Calculated properties

Within MACE-MPA-0 (machine-learned potential), InAl3BAs5 in #8 is found to have a heat of formation of -0.2 eV per atom.
BeMnTe2 in #122 was studied in MACE-MPA-0 (machine-learned potential) (remark: not the ground state), where its heat of formation equals -0.2 eV per atom.
RbNaIrF6 in #149 was studied in DFT (r2SCAN), where its modulus of rigidity (Hill average) equals 7.58 GPa, its E_VRH equals 20.61 GPa, its elastic tensor component C11 equals 35.12 GPa, its elastic tensor component C12 equals 24.22 GPa, its elastic tensor component C13 equals 18.53 GPa and its elastic tensor component C33 equals 30.10 GPa.
Within MACE-MPA-0 (machine-learned potential), Sc4NbGa3 in #139 is found to have a heat of formation of -0.5 eV per atom.
ZrS2Br2 in #12 was studied in PET-OMAD-S+D3(BJ) (machine-learned potential), where its heat of formation equals -1.4 eV per atom.
Ni4Au2Ag3 in #12 (same cell size and shape as Pd4Au2Ag3) was studied in DFT (r2SCAN), where its ⟨dNN⟩ equals 2.673 angstrom and its average distance from the Ni site to its 12 nearest neighbors equals 2.837 angstrom.
Ba2Zr2O5 in P4/mmm was studied in SevenNet-0 (machine-learned potential), where its modulus of rigidity (Hill average) equals 58.57 GPa, its E_VRH equals 150.2 GPa, its elastic tensor component C11 equals 279.2 GPa, its elastic tensor component C12 equals 85.10 GPa, its elastic tensor component C13 equals 60.90 GPa and its elastic tensor component C33 equals 135.1 GPa.
Within DFT-PBEsol, RbMgCuTe2 in I-4m2 (remark: doubtful) is found to have a hole eff. mass (directional harmonic avg.) of 0.476 m_e.
MgZnSe2 in #160 was studied in DFT (LDA), where its electron effective mass equals 0.12 m_e.
V5Se4 in #87 (uniaxial strain ∥ [100]: +4.5%) was studied in DFT-PBEsol, where its average volume per atom equals 16 A^3/atom.
Y4SnPTe2 in #65 (P2/m ordering, 62% unlike pairs) was studied in HSEsol (remark: doubtful: it includes the strain energy of another functional's geometry), where its energy relative to the P2/m ordering with 46% unlike pairs equals 53.54 meV/atom.
Within DFT-PBEsol, Co2PdSi2 in #156 is found to have a near-Fermi-level density of states (DOS, window half-width ≈ 0.2 eV) of 0.756 states/eV per atom, a spin polarization near EF of -42.13 % and a largest single-site spin moment (m_max) of 1.810 μB.
CrB-type TaB was studied in RPA@r2SCAN, where its heat of formation equals -0.9 eV per atom.
Within PBEsol+SOC, LaCuSb2O7Cl in P4/mmm is found to have a largest single-site spin moment (m_max) of 0.562 μB and a magnitude of the largest atomic orbital magnetic moment of 0.043 μB.
Within HSE06+D3(BJ), CdN6 in #14 is found to have a calculated Eg (direct) of 4.199 eV.
PtCoO2 in #166 (uniaxial strain ∥ [0001]: +3%) was studied in PET-OMAD-S (machine-learned potential), where its average volume per atom equals 10 A^3/atom.
Ca2LaPt2PdPb3 in #38 was studied in DFT (LDA), where its near-Fermi-level density of states (DOS, window half-width ≈ 0.2 eV) equals 0.561 states/eV per atom.
Within DFT-PBEsol, FePdS2 in #187 is found to have a unit-cell edge length a of 3.055 angstrom, a ρ of 6.397 g/cm3, a ⟨dNN⟩ of 2.242 angstrom, a distance from palladium to the closest atom in its first coordination shell of 2.261 angstrom and a longest Pd–X distance (X = first-shell neighbor) of 2.261 angstrom.
Fr2ZnCdAs2 in #187 was studied in HSEsol+SOC, where its average volume per atom equals 33 A^3/atom.
Within vdW-DF3-opt1, YScAu2Cd2 in #123 (-1.5% equibiaxial strain in (110)) is found to have a near-Fermi-level density of states (DOS, window half-width ≈ 0.2 eV) of 0.475 states/eV per atom.
CrPt4AuP in #123 (same cell size and shape as CrPt4CoP) was studied in DFT (r2SCAN), where its B0 equals 281 GPa.
TiCu3 in #221 (same cell size and shape as TiPd3) was studied in MACE-MPA-0 (machine-learned potential), where its B0 equals 60 GPa.
Within EAM (force field), Ni2Cu in Immm is found to have an average volume per atom of 11 A^3/atom.
Within DD-r2SCANH, SrPdBr6 in #148 (uniaxial strain ∥ [1-100]: +2%) is found to have a calculated Eg (direct) of 2.112 eV.
TbPt2Si2 in #139 was studied in DFT-PBEsol, where its magnetization M equals 1.2 Bohr magnetons per atom.
Within RPA@r2SCAN, IrTeF in #156 is found to have a heat of formation of -0.6 eV per atom.
NbPt4Se8Te2 in #156 was studied in DFT (r2SCAN), where its near-Fermi-level density of states (DOS, window half-width ≈ 0.4 eV) equals 0.300 states/eV per atom.
Within DFT-PBEsol, AgGaTe2 in #38 (uniaxial strain ∥ [010]: -1.6%) is found to have a near-Fermi-level density of states (DOS, window half-width ≈ 0.4 eV) of 0.262 states/eV per atom, a strain energy per atom of 0.778 meV/atom and a uniaxial stress (+ tensile, − compressive) of -0.539 GPa.
Ca2Cu6P5 in #139 (-2.4% equibiaxial strain in (001)) was studied in optB88-vdW, where its near-Fermi-level density of states (DOS, window half-width ≈ 0.4 eV) equals 0.213 states/eV per atom.
Within BEEF-vdW, Ti2WMn3 in #123 is found to have a magnetization M of 0.1 Bohr magnetons per atom.
C40 VSi2 in P6222 (+0.5% biaxial strain in the (11-20) plane) was studied in DFT-PBEsol, where its calculated energy gap equals 0.0 eV. When unstrained VSi2 (P6222) is measured, the band gap is 0 eV (a metal, no gap).
MnSi in #198 (same cell size and shape as WSi) was studied in TM, where its near-Fermi-level density of states (DOS, window half-width ≈ 0.2 eV) equals 0.421 states/eV per atom, its spin polarization near EF equals -37.49 % and its largest single-site spin moment (m_max) equals 2.326 μB. In experiments on unstrained MnSi (cubic B20, P213), the ordered moment is 0.4 μB (for Mn, 0 K).